DFT (r2SCAN) predicts that Na3V6N11 (P4bm) ((100) biaxial strain, ε = +1.2%) has a calculated smallest direct gap of 1.368 eV. hybrid DFT (HSE06) gives LuGaAl2O6 (R3) a calculated smallest direct gap of 5.524 eV. DFT-PBE gives Hf2PtNiSn2 (R3m) ((0001) biaxial strain, ε = -0.75%) a calculated smallest direct gap of 1.147 eV. PBE0@PBE predicts that MgZn2O3 (P3m1) has a calculated smallest direct gap of 3.618 eV. Measurements on MgZn2O3 (alloy, P63mc) find a band gap of 3.99 eV (film, optical transmission). DFT-PBE gives PbHfO2S (P4/mmm) (at 3 GPa) a calculated smallest direct gap of 1.516 eV. HSEsol gives a freestanding sheet of BiGe2SbS5 (strained +0.75% along both in-plane axes) a calculated smallest direct gap of 1.097 eV. DFT-PBE predicts that GaAlWO6 (P-421m) (ε_biax = +1% in the (001) plane, all other strains zero) has a calculated smallest direct gap of 1.387 eV. DFT-PBE predicts that Sr2SnZrO6 (Pmm2) (P = 4 GPa) has a calculated smallest direct gap of 3.170 eV. GLLB-SC gives Al2AsSb (R3m) (+2% [11-20] uniaxial strain) a calculated smallest direct gap of 0.978 eV. rev-vdW-DF2 predicts that WMoS3Se (P3m1) ((0001) biaxial strain, ε = -1.6%) has a calculated smallest direct gap of 1.249 eV. DFT-PBEsol gives Mg2Cd4ZnSe7 (R3m) a calculated smallest direct gap of 0.847 eV. HSEsol predicts that zinc-blende cadmium selenide (F-43m) has a calculated smallest direct gap of 1.377 eV. In the lab, it shows a band gap of 1.7 eV (zincblende, 300 K). hybrid DFT (HSE06) gives PbSnBr6 (P312) a calculated smallest direct gap of 2.736 eV. PBE+D3 gives bismuth arsenate (BiAsO4) (I-4) a calculated smallest direct gap of 3.390 eV. DFT-PBE predicts that Pb4S2SeTe (Cmmm) (-2% [010] uniaxial strain) (remark: doubtful: the gap is so narrow that the bands may be crossed or inverted) has a calculated smallest direct gap of 0.099 eV. GW (G0W0@PBE) predicts that NaCl-type barium selenide ((001) biaxial strain, ε = +0.8%) has a calculated smallest direct gap of 3.478 eV. Experiment gives unstrained BaSe (NaCl type, Fm-3m) a smallest direct gap of 3.66 eV (single crystal, 2 K, direct gap at X point). DFT-PBE gives GeSi2N4 (Pm) (ε_biax = +2% in the (001) plane, all other strains zero) a calculated smallest direct gap of 3.084 eV. DFT (r2SCAN) predicts that CuCsClI (P4/mmm) has a calculated smallest direct gap of 0.913 eV. HSE06@PBE gives Ga3PAs2 (Pmm2) ((100) biaxial strain, ε = +1%) a calculated smallest direct gap of 1.539 eV. RPBE gives NaSr2LaTi4O12 (P-42m) ((001) biaxial strain, ε = +1.6%) a calculated smallest direct gap of 1.814 eV. DFT-PBEsol predicts that tetragonal barium titanate (-2% [100] uniaxial strain) has a calculated smallest direct gap of 2.302 eV. Experiment gives unstrained BaTiO3 (tetragonal, P4mm) a smallest direct gap of 3.05 eV (single crystal, 298 K, from k^2 extrapolation, optical absorption edge). HSE06@PBE predicts that Li2CdSiSe4 (I-4) has a calculated smallest direct gap of 3.239 eV. DFT-PBE predicts that HfSiC2 (Cm) has a calculated smallest direct gap of 0.902 eV. DFT-PBEsol gives Sc2InGaS6 (R3) a calculated smallest direct gap of 0.974 eV. DFT-PBEsol gives GeSiAs2O (Cc) ((100) biaxial strain, ε = -2.4%) a calculated smallest direct gap of 0.824 eV. DFT-PBE gives a sheet of HfS2 a calculated smallest direct gap of 2.179 eV. HSE06@PBE gives In3Ga2AlP6 (P3m1) a calculated smallest direct gap of 1.565 eV. DFT-PBE predicts that AlGa3O6 (Pm) has a calculated smallest direct gap of 2.327 eV. When Al0.5Ga1.5O3 (alloy, monoclinic beta, C2/m) is measured, the band gap is 5.15 eV (film, XPS energy loss onset). SCAN predicts that SnSi6Ge7 (R3) (-1.6% biaxial strain in the (0001) plane) has a calculated smallest direct gap of 1.620 eV. HSE03 predicts that MgSr2TeO6 (P4/mmm) (P = 2 GPa) has a calculated smallest direct gap of 0.587 eV. B3LYP gives magnesium sulfide (MgS) (P63mc) a calculated smallest direct gap of 5.013 eV. rev-vdW-DF2 gives PbSnSSe (Amm2) (under uniaxial strain of +1.6% in the [100] direction, other dimensions fixed) a calculated smallest direct gap of 0.720 eV.